Computed values

With LDA, we obtain for a neutral Au interstitial in rock-salt InAs in Fm-3m (32-atom cell) an electronic DOS in a window of about ±0.4 eV centered on the Fermi energy of 0.485 states/eV per atom.

Calculations on a neutral H interstitial in AcMnOTe2 in C2/m (30-atom cell) with PBEsol (remark: not the ground state) yield an electronic DOS in a window of about ±0.4 eV centered on the Fermi energy of 0.351 states/eV per atom, a spin polarization ratio near the Fermi energy of 30.94 %, a cell spin magnetic moment of 23.5 μB and a largest on-site spin moment of 3.722 μB.

With r2SCAN, we obtain for an Al-for-Ga substitution in Pt2AgGa in P4/mmm (1 in 8) an a of 2.894 Å, a c-axis length of 7.340 Å, a mean distance between the dopant and its 12 nearest neighbours of 2.689 Å and a change in average atomic volume of -0.164 %.

Calculations on the Y2C electride(11-20) surface in R-3m (8.9 Å film) with PBEsol yield an electron work function of 2.76 eV. As measured, Y2C (R-3m) has a work function of 2.9 eV (polycrystal, photoelectron spectroscopy).

Calculations on the Pb5Se3Te2(010) surface in Immm (12.5 Å film) with LDA yield an ionization potential (IP) of 4.68 eV.

With r²SCAN+rVV10, we obtain for RuRhTe4 in P21/c (remark: doubtful: it includes the strain energy of another functional's geometry) an E_form of -0.42 eV per atom.

With HSE06, we obtain for VFeSb in P63/mmc an electronic DOS in a window of about ±0.2 eV centered on the Fermi energy of 0.343 states/eV per atom, a spin polarization ratio near the Fermi energy of -22.44 % and a largest on-site spin moment of 2.487 μB.

Calculations on the (10-11) surface of Ag4Sn2Se5 in R-3m (7.2 Å film) with HISS yield an electron work function of 5.68 eV.

With BLYP, we obtain for the (10-10) surface of La3RuIn in P63/mmc (13.0 Å film) an electronic DOS in a window of about ±0.2 eV centered on the Fermi energy of 0.874 states/eV per atom.

Calculations on Br substituting for Se (next to 1 Mo and 2 W) in W2TiMoSe8 in Pmm2 (1 in 16) with GFN1-xTB (tight binding) yield an electronic DOS in a window of about ±0.4 eV centered on the Fermi energy of 0.399 states/eV per atom.

With PBEsol, we obtain for the Cr2As(100) surface in P4/nmm (5.2 Å film) (remark: doubtful) a mean nearest-neighbour (NN) spacing of 2.400 Å, a separation of the film's two opposite outermost atomic planes of 3.767 Å and a shortest interatomic distance d_min of 2.369 Å.

With r2SCAN, we obtain for In substituting for Si in Hf2GeSiO8 in Cmm2 (1 in 4) a substitution energy E_sub of 4.61 eV.

Calculations on CaLaGaS4 in P21/m with SevenNet-l3i5 (machine-learned potential) yield a highest Γ-point phonon frequency of the simulation cell of 368.3 1/cm.

With r2SCAN, we obtain for Ru substituting for Fe in Fe2Co3Ni3 in P-1 (1 in 8) an electronic DOS in a window of about ±0.4 eV centered on the Fermi energy of 0.905 states/eV per atom, a spin polarization ratio near the Fermi energy of -65.00 %, a cell spin magnetic moment of 49.72 μB and a largest on-site spin moment of 2.761 μB.

With PBEsol+D3(BJ), we obtain for the trirutile-type MgBi2O6(001) surface (9.8 Å film) an electron work function of 6.62 eV.

With HSE06, we obtain for LaInO3 in P21/m a calculated minimum direct energy gap of 4.267 eV.